Computed values

* Cl₂La₂Sn (No. 166): PET-OMat-S+D3(BJ) (machine-learned potential) VRH shear modulus G 13.88 GPa, isotropic Young's modulus in the Voigt–Reuss–Hill (VRH) scheme 34.90 GPa, elastic tensor component C11 60.46 GPa, elastic tensor component C12 17.10 GPa, elastic tensor component C13 14.77 GPa, elastic tensor component C33 23.96 GPa
* C₁₀H₄Cl₅NO₂S (No. 2), under uniaxial strain of -2% in the [001] direction: rVV10 volume per atom 14.8 Å3/atom; vs experimental value: unstrained C10H4Cl5NO2S (P-1): volume = 15.86 Å³/atom (294 K, diffraction)
* O₄TiV (No. 47): MS0 magnetization M 0.17 μB/atom
* IrPdPt₂Si₄ (No. 6): r²SCAN density of electronic states g(E) within roughly 0.2 eV on either side of the Fermi level 0.218 states/eV per atom